Computed values

We ran PBEsol on the (1 0 1) surface of Fe2CoB2 in P4/mbm, tetragonal (film 7.6 angstroms in thickness) and found that its surface energy γ is 3.26 J/m2.

We ran PBEsol on ZrNb2Mo in P4/mmm, tetragonal and found that its near-Fermi-level density of states (DOS, window half-width ≈ 0.2 eV) is 1.184 states/eV per atom, its mean carrier speed at the Fermi energy is 4.354 10⁵ m/s, its G_H is 51.21 GPa, its Young's modulus E in the Hill approximation is 139.0 GPa, its C11 is 285.9 GPa and its C12 is 113.8 GPa.

Measurements on NiMoO4 (C2/m) find an optical gap of 2.81 eV (powder, UV-Vis diffuse reflectance) and an ordered moment of 1.45 μB (for Ni, 1.5 K, neutron powder diffraction). We ran HSE03 on α-NiMoO4 and found that its computed largest energy gap near the Fermi level is 3.715 eV, its computed energy gap between occupied and unoccupied states is 3.715 eV and its maximum local spin moment is 1.714 Bohr magnetons.

When the (1 0 1) surface of Pd4Bi3 in I4/mmm, tetragonal (film 7.0 angstroms in thickness) is calculated with MACE-MPA-0 (machine-learned potential), the surface energy γ is 0.77 J/m2.

We ran PBEsol on Rb2KTcO4 in I-4, tetragonal (remark: doubtful) and found that its hole eff. mass (directional harmonic avg.) is 5.480 mₑ.

When the (11-20) surface of RbTlS in P3m1 (8.6 Å film) is calculated with PBEsol, the E_vac − E_VBM is 3.51 eV.

We ran HSEsol on a neutral Ti monovacancy in a sheet of ZrTi2SnSe8 (24-atom simulation cell) and found that its computed largest energy gap near the Fermi level is 0.935 eV and its computed energy gap between occupied and unoccupied states is 0.935 eV.

We ran r2SCAN on a neutral Cr monovacancy in CeCr4Mn3O12 in Im-3, cubic (40-atom simulation cell) (remark: not the ground state) and found that its near-Fermi-level density of states (DOS, window half-width ≈ 0.4 eV) is 0.315 states/eV per atom, its spin polarisation in the vicinity of the Fermi level is 97.80 %, its cell spin magnetic moment is 44 Bohr magnetons and its maximum local spin moment is 3.803 Bohr magnetons.

When the (0001) surface of Ni3Sn-type UPt3 (film 9.9 angstroms in thickness) is calculated with PBEsol+SOC (remark: doubtful), the electron work function is 4.44 eV.

When a neutral Ru monovacancy (8-fold site) in Ru2RhNi2Al5 in P4mm, tetragonal (40-atom simulation cell) is calculated with rev-vdW-DF2, the near-Fermi-level density of states (DOS, window half-width ≈ 0.4 eV) is 0.406 states/eV per atom.

When the (0 1 0) surface of InGaAl2N4 in C2/m, monoclinic (film 7.5 angstroms in thickness) is calculated with HISS, the computed minimum direct energy gap is 1.020 eV.

We ran r²SCAN+D3(BJ)-ATM on a Be dopant on an Al site in delafossite CuAlO2 in R-3m, rhombohedral (1 in every 7 substituted) and found that its cell spin magnetic moment is 1 Bohr magnetons and its maximum local spin moment is 0.142 Bohr magnetons.